Computed values

## As2Ga4In3P5 (Cm, No. 8)
LDA results
computed gap between filled and empty levels: 0.129 eV

## calcium mercury bromide (CaHgBr2) (R-3m, No. 166), (11-20)-oriented surface, slab thickness = 6.2 Å
r²SCAN results
electron affinity: 2.0 eV

## calcium vanadium oxide (Ca2VO3) (Immm, No. 71), chlorine substitutional on oxygen (Cl(O)) (site 1 of 2), 1 in every 24 substituted
r²SCAN results
substitution energy: 5.1 eV

## yttrium scandium indium nitride (Y6ScInN8) (P2/m, No. 10), neutral yttrium vacancy defect (VY) (site 3 of 4), 32-atom supercell
r²SCAN results
mean outward shift of the defect site's first shell of neighbours: 0.167 Å
largest shift of a host atom: 0.180 Å

## Au4InO8Sb3 (R-3m, No. 166)
SevenNet-0 (machine-learned potential) results
bulk modulus: 77 GPa

## titanium nickel phosphide (Ti4Ni2P3) (Amm2, No. 38), neutral titanium vacancy defect (VTi) (site 2 of 3), 36-atom supercell
LDA results
density of states within about 0.4 eV of the Fermi level: 0.677 states/eV per atom

## HfZrNb2Se6Te2 (Pm)
rVV10 results
energy of formation: -0.9 eV per atom

## Sc3Ir2Zn (P4/mmm)
r²SCAN results
lattice constant a: 3.204 Å
lattice constant c: 10.03 Å
density: 9.428 g/cm³
mean distance to the nearest neighbour: 2.792 Å
shortest distance between two atoms: 2.769 Å

## ScTe (P4/nmm), neutral Te-on-Sc antisite, 32-atom cell
r²SCAN results
mean outward shift of the defect site's first shell of neighbours: -0.014 Å
largest shift of a host atom: 0.743 Å

## calcium thorium bromide (CaThBr6) (Pmma, No. 51)
rVV10 results
volume: 30 Å³ per atom

## In4GaTe4Se (Imm2), neutral Te vacancy (site 1 of 4), 30-atom cell, from the pure elements
r²SCAN results
defect formation energy: 1.5 eV

## SrCaNiSi3 (P-62m)
SevenNet-l3i5 (machine-learned potential) results
volume: 21 Å³ per atom

## Hf2Ti4In3 intermetallic (C2/m, No. 12), (100)-oriented surface, slab thickness = 6.9 Å
GGA-PBEsol results
density of states within about 0.2 eV of the Fermi level: 1.203 states/eV per atom

## calcium silicon nitride (I-42d, No. 122), (110)-oriented surface, slab thickness = 9.2 Å
HSEsol results
ionization potential: 5.1 eV

## chalcopyrite BCuS2, bromine substitutional on sulfur (BrS), 1 in every 16 substituted
GGA-PBEsol results
computed widest gap near the Fermi level: 0.913 eV
computed gap between filled and empty levels: 0.000 eV
experiment: BCuS2 (I-42d): optical gap = 3.61 eV (at an unstated temperature, by diffuse reflectance, on a powder)

## lanthanum ruthenium iridium boride (LaRuIrB2) (I-4m2, No. 119)
PET-OMat-S (machine-learned potential) results
energy of formation: -0.6 eV per atom